Compound  Symmetry  System  experimental value  Theory  Remark  Result
CoSn$_2$  No. 140  ε_[100] = -1.2%, uniaxial  unstrained CoSn2 (C16 (CuAl2 type), I4/mcm): a = 6.361, c = 5.452 Å (X-ray diffraction)  r2SCAN meta-GGA  -  unit cell dimension c 5.443 Å; volumetric mass density 9.166 g/cc; average distance from each atom to its closest neighbor 2.698 Å; minimum first-shell coordination distance d$_{min}$ of Co 2.698 Å; distance from cobalt to the furthest atom in its first coordination sphere 2.722 Å; strain averaged over the two transverse directions 0.276 %
WFe$_3$Si$_2$  No. 123  ε_[100] = +0.75%, uniaxial  -  r2SCAN meta-GGA  -  unit cell dimension c 8.951 Å; volumetric mass density 10.17 g/cc; average distance from each atom to its closest neighbor 2.386 Å; minimum first-shell coordination distance d$_{min}$ of Fe 2.329 Å; distance from iron to the furthest atom in its first coordination sphere 2.738 Å; strain averaged over the two transverse directions -0.181 %
KMgPCl$_6$  No. 149  ε$_{biax}$ = +3.6% in the (10-10) plane  -  r2SCAN meta-GGA  -  unit cell dimension c 7.203 Å; volumetric mass density 1.982 g/cc; average distance from each atom to its closest neighbor 2.472 Å; strain perpendicular to the (10-10) plane -2.412 %
HfO2  P42/nmc  +1.2% biaxial strain in the (100) plane  unstrained HfO2 (tetragonal, P42/nmc): density 10010 kg/m³  r2SCAN meta-GGA  -  unit cell dimension c 5.265 Å; volumetric mass density 10.35 g/cc; average distance from each atom to its closest neighbor 2.054 Å; minimum first-shell coordination distance d$_{min}$ of O 2.047 Å; distance from oxygen to the furthest atom in its first coordination sphere 2.067 Å; strain perpendicular to the (100) plane -0.949 %
SeP$_2$O$_6$F$_2$  No. 147  -  -  HSE06+D3  doubtful: two programs disagree under rVV10  unit cell dimension c 6.836 Å
CaInVF$_6$  No. 149  ε_[0001] = -1.5%, uniaxial  -  HSE06 hybrid DFT  doubtful: two programs disagree under PBEsol  unit cell dimension c 5.753 Å
TiV2MoO6  R3  +2.4% biaxial strain in the (11-20) plane  -  r2SCAN meta-GGA  doubtful  unit cell dimension c 14.65 Å; volumetric mass density 5.339 g/cc; average distance from each atom to its closest neighbor 1.988 Å; minimum first-shell coordination distance d$_{min}$ of Ti 1.922 Å; distance from titanium to the furthest atom in its first coordination sphere 2.115 Å; strain perpendicular to the (11-20) plane -2.707 %
KAgHfF$_6$  No. 149  -  -  r2SCAN meta-GGA  doubtful: two programs disagree under PBEsol  unit cell dimension c 5.215 Å
InHBr  No. 71  -  -  DFT (PBEsol)  doubtful  unit cell dimension c 15.35 Å
RbF$_2$  No. 139  ε_[100] = +2%, uniaxial  -  r2SCAN meta-GGA  -  unit cell dimension c 7.383 Å; volumetric mass density 3.629 g/cc; average distance from each atom to its closest neighbor 2.214 Å; minimum first-shell coordination distance d$_{min}$ of Rb 2.708 Å; distance from rubidium to the furthest atom in its first coordination sphere 2.937 Å; strain averaged over the two transverse directions -0.604 %
Ti2CGe MAX phase  P63/mmc  +1.5% biaxial strain in the (10-10) plane  unstrained Ti2CGe (P63/mmc): c = 12.93 Å (powder), density 5.68 g/cm³ (theoretical density from lattice parameters)  r2SCAN meta-GGA  -  unit cell dimension c 13.09 Å; volumetric mass density 5.516 g/cc; average distance from each atom to its closest neighbor 2.277 Å; minimum first-shell coordination distance d$_{min}$ of C 2.115 Å; distance from carbon to the furthest atom in its first coordination sphere 2.139 Å; strain perpendicular to the (10-10) plane -0.875 %
In$_2$NAs  No. 156  ε$_{biax}$ = +1.5% in the (10-10) plane  -  r2SCAN meta-GGA  -  unit cell dimension c 6.661 Å; volumetric mass density 6.058 g/cc; average distance from each atom to its closest neighbor 2.303 Å; minimum first-shell coordination distance d$_{min}$ of In 2.180 Å; distance from indium to the furthest atom in its first coordination sphere 2.332 Å; strain perpendicular to the (10-10) plane -1.375 %